Computed values

Crystal	Symmetry	Case	Method	Remark	Result	experiment
CdGeN$_{2}$ (cadmium germanium nitride)	I$\bar{4}$2d	-	r2SCAN+rVV10	-	volume 13 Å³ per atom	-
TaO2F	P-6m2	-	DFT-r2SCAN	-	shear modulus 72 GPa; Young's modulus 178 GPa	-
RbLiO	Pnma	-	DFT-r2SCAN	-	volume 17 Å³ per atom	volume 17.11 Å³/atom (diffraction)
Mg$_{5}$MnO$_{6}$	C2/m	-	r2SCAN+U	-	formation energy -2.9 eV per atom	-
Cs$_{3}$Ca$_{2}$F$_{7}$	I4/mmm	-	r2SCAN+rVV10	-	density 4.07 g/cm³; energy above competing phases 214 meV/atom; cohesive energy 4.52 eV/atom	-
Cs$_{2}$HgRu(CN)$_{6}$	Fm$\bar{3}$m	(3 3 1) face	DFT-r2SCAN	perhaps lowered by a distortion	surface energy 0.3 J/m²	-
AlZrTe$_{2}$	P$\bar{3}$m1	-	DFT-r2SCAN	-	density 5.73 g/cm³; energy above competing phases 362 meV/atom; cohesive energy 3.94 eV/atom; states at Fermi level 0.42 per eV per atom	-
CeZr5N8	Pmn21	-	DFT-r2SCAN	-	volume 13 Å³ per atom	-
TaMo$_{2}$C$_{3}$	P6$_{3}$/mmc	dilute O impurity	DFT-r2SCAN	-	heat of solution of O on C's site -1.65 eV; heat of solution of O on C's site at saturation 2.21 eV; change of volume by one atom of O on C's site 0.8 Å³	-
Li2Cu12Ni2Te15	Pm	-	DFT-PBEsol	-	formation energy -0.1 eV per atom	-
ZrCuSi	Pnma	-	DFT-r2SCAN	-	density 6.56 g/cm³; energy above competing phases -33 meV/atom; cohesive energy 5.46 eV/atom; states at Fermi level 0.39 per eV per atom	-
RhIr$_{3}$P$_{2}$	I4$_{1}$md	-	DFT-r2SCAN	-	magnetic moment 0.0 μB per atom	-